Cu₂InGaO₄ (P3̄m1) / HSE06+D3(BJ) / calculated E_g (direct) 3.015 eV
tantalum carbide (F4̄3m), strained +6.75% in shear between [001] and [110] / r²SCAN / electronic density of states near the Fermi level (within about 0.2 eV) 0.331 states/eV per atom / Fermi velocity averaged over the Fermi surface 7.366 10⁵ m/s / strain energy per atom 18.99 meV per atom / shear stress 6.470 GPa
rock-salt potassium iodide, -1.5% uniaxial deformation along [110], cell otherwise fixed / GGA-PBEsol / softest optical mode frequency at q = 0 (negative if unstable) 98.31 cm^-1 / mean clamped-ion dielectric constant 2.974 / polarization-averaged long-wavelength refractive index 1.724 [lab value: unstrained KI (Fm-3m): electronic permittivity 2.62; unstrained KI (cubic, Fm-3m): refractive index 1.677 (at 589 nm, 298 K)]
AlGa₃P₄ (P4̄3m), biaxial ε_∥ = +1.2%, (001) plane / HSE06@PBE / calculated energy band gap 2.07 eV
TiSiC₂ (P3m1), -1% axial strain in the [0001] direction / GW (G₀W₀@PBE) / calculated E_g (direct) 1.781 eV
copper / GGA-PBE / bulk modulus B 139 GPa [lab value: bulk modulus 140 GPa (fcc)]
GeSb₂O₆ (P3̄1m) / MACE-MPA-0 (machine-learned potential) / mean atomic volume 14.0 A^3/atom
NdAlSi (I4₁md), biaxial ε_∥ = -1.5%, (001) plane / GGA-PBE / a-axis lattice constant 4.192 Å / unit-cell edge length c 14.70 Å / crystal density 5.127 g/cc / mean nearest-neighbour (NN) spacing 2.684 Å / distance from aluminum to the closest atom in its first coordination shell 2.427 Å / distance from Al to its farthest first-shell neighbor 2.439 Å [lab value: unstrained NdAlSi (I41md): a = 4.197, c = 14.492 Å (single crystal, 100 K, single-crystal neutron diffraction)]